Calculated properties

Q: What does HSE06@PBE give for AlB2N3 in Amm2?
A: The computed band gap is 3.92 eV.

Q: What does RPBE give for AlCu<sub>2</sub>InO<sub>4</sub> in No. 164 (+3% equibiaxial strain in (10-10))?
A: The computed band gap is 0.51 eV.

Experimentally, unstrained PbSnF4 (fluorite, Fm-3m) has a band gap of 3.5 eV (quenched to room temperature).
Task: estimate the SCAN result for PbSnF<sub>4</sub> (lead tin tetrafluoride) in No. 20 (-2% equibiaxial strain in (010)).
Answer: computed band gap 3.41 eV

Q: What does r2SCAN give for AlInS<sub>3</sub> in No. 194 (-0.5% uniaxial strain parallel to [11-20]) (remark: doubtful: the k-points may have missed a band edge, or a crossing of bands)?
A: The computed band gap is 1.82 eV.

As measured, unstrained GeO2 (rutile, P42/mnm) has a band gap of 4.68 eV (10 K, optical absorption).
Q: What does PBE0@PBE give for GeO2 in C2/c (+0.8% biaxial strain in the (001) plane)?
A: The computed band gap is 5.98 eV.

Q: What does r2SCAN give for MgCd2S3 in P63mc (at 1.5 GPa)?
A: The computed band gap is 2.20 eV.

Measurements on MgSiO3 (enstatite, Pbca) at ambient pressure find a band gap of 8.8 eV (300 K, normal-incidence specular reflectance).
Task: estimate the HSE06@PBE result for akimotoite (magnesium metasilicate) (under 2.5 GPa).
Answer: computed band gap 8.30 eV

Q: What does GLLB-SC give for ScGaN2 in P-4m2?
A: The computed band gap is 3.55 eV.

Q: What does PBEsol give for InSSeTl in No. 123?
A: The computed band gap is 0.00 eV.

Q: What does HSE06 give for a sheet of VReS4 (+4.5% uniaxial strain along a shortest lattice vector)?
A: The computed band gap is 1.30 eV.

In the lab, Ba2O6TiZr (alloy, Pm-3m) shows a band gap of 3.3 eV (diffuse reflectance).
Q: What does HSE06 give for Ba<sub>2</sub>O<sub>6</sub>TiZr in No. 25?
A: The computed band gap is 3.83 eV.

Q: What does PBE give for Cs5Cl4I in P4/mmm?
A: The computed band gap is 4.05 eV.

Q: What does PBE0@PBE give for chalcopyrite BeSiN2 in I-42d (-1.2% uniaxial strain along [001])?
A: The computed band gap is 5.36 eV.

When unstrained SnO2 (P42/mnm) is measured, the band gap is 3.6 eV (bulk).
Task: estimate the PBE0@PBE result for rutile SnO2 in P42/mnm (+3% uniaxial strain along [001], other dimensions held).
Answer: computed band gap 3.03 eV

Q: What does BLYP give for O<sub>6</sub>SnSr<sub>2</sub>Ti in No. 123?
A: The computed band gap is 3.06 eV.

Q: What does PBEsol+D3(BJ) give for Ag<sub>2</sub>Se<sub>4</sub>SiZn in No. 82 (+1% uniaxial strain parallel to [100])?
A: The computed band gap is 0.65 eV.